{"formula": "monoclinic RuFeSr2O6", "sg": "P2_1/c, no. 14", "xc": "r²SCAN+U", "volume [Å³ per atom]": 12.1}
{"formula": "tetragonal Ni5Zr3Ca2Sb5", "sg": "I-4m2, no. 119", "xc": "DFT-PBE", "volume [Å³ per atom]": 20.2}
{"formula": "tetragonal WRuLiO6", "sg": "P-42_1m, no. 113", "xc": "r²SCAN+U", "volume [Å³ per atom]": 10.8}
{"formula": "orthorhombic AlPd2Lu", "sg": "Cmcm, no. 63", "xc": "DFT-r2SCAN", "volume [Å³ per atom]": 17.5}
{"formula": "pyrophanite (MnTiO3)", "sg": "R-3", "xc": "r²SCAN+U+rVV10", "volume [Å³ per atom]": 10.8, "experiment": "volume = 10.89 Å³/atom (diffraction)"}
{"formula": "Cs3FeO4", "sg": "P212121", "xc": "r²SCAN+U", "volume [Å³ per atom]": 22.4}
{"formula": "monoclinic S8O", "sg": "Cm, no. 8", "xc": "r²SCAN+D4", "volume [Å³ per atom]": 25.4, "experiment": "S8O (Pca21): volume = 23.66 Å³/atom (diffraction)"}
{"formula": "hexagonal Co3YSi2", "sg": "P6/mmm, no. 191", "xc": "DFT-PBE", "volume [Å³ per atom]": 13.7}
{"formula": "orthorhombic Mn13Na10P12", "sg": "Pmm2, no. 25", "xc": "DFT-r2SCAN", "volume [Å³ per atom]": 18.8}
{"formula": "VMoSeS3", "sg": "P3m1", "xc": "r²SCAN+rVV10", "volume [Å³ per atom]": 18.5}
{"formula": "CsLiIn2Br6", "sg": "F-43m", "xc": "DFT-r2SCAN", "volume [Å³ per atom]": 31.6}
{"formula": "orthorhombic AlPO4", "sg": "Amm2, no. 38", "xc": "DFT-PBE", "volume [Å³ per atom]": 21.2, "experiment": "AlPO4 (P3121): volume = 12.86 Å³/atom (diffraction)"}
{"formula": "hexagonal Fe2P", "sg": "P-62m, no. 189", "xc": "DFT-PBE", "volume [Å³ per atom]": 11.1, "experiment": "volume = 10.77 Å³/atom (diffraction)"}
{"formula": "Mn2CoH7", "sg": "C2", "xc": "DFT-r2SCAN", "volume [Å³ per atom]": 7.9}
{"formula": "monoclinic GaRa2F7", "sg": "C2/m, no. 12", "xc": "r²SCAN+rVV10", "volume [Å³ per atom]": 16.6}
{"formula": "hexagonal Bi2Sn2NaK", "sg": "P6_3mc, no. 186", "xc": "DFT-r2SCAN", "volume [Å³ per atom]": 36.0}
{"formula": "tetragonal BiOI", "sg": "P4/nmm", "xc": "r²SCANh", "volume [Å³ per atom]": 25.5, "experiment": "volume = 24.16 Å³/atom (diffraction)"}
{"formula": "tetragonal CuPt2Co", "sg": "I4/mmm, no. 139", "xc": "DFT-r2SCAN", "volume [Å³ per atom]": 13.5}
{"formula": "tetragonal K5RbS3", "sg": "I-4m2, no. 119", "xc": "r²SCAN+rVV10", "volume [Å³ per atom]": 34.0}
{"formula": "CuFeF6", "sg": "R-3", "xc": "DFT-PBE", "volume [Å³ per atom]": 13.5}
{"formula": "orthorhombic Be2MgSe3", "sg": "Cmc2_1, no. 36", "xc": "DFT-r2SCAN", "volume [Å³ per atom]": 19.9}
{"formula": "triclinic In3PH2Te3", "sg": "P1, no. 1", "xc": "DFT-r2SCAN", "volume [Å³ per atom]": 31.1}
{"formula": "tetragonal AlZnAu4Mn2", "sg": "P4/mmm, no. 123", "xc": "DFT-PBE", "volume [Å³ per atom]": 16.3}
{"formula": "monoclinic CrPdAgF6", "sg": "P2/m, no. 10", "xc": "r²SCAN+U", "volume [Å³ per atom]": 14.3}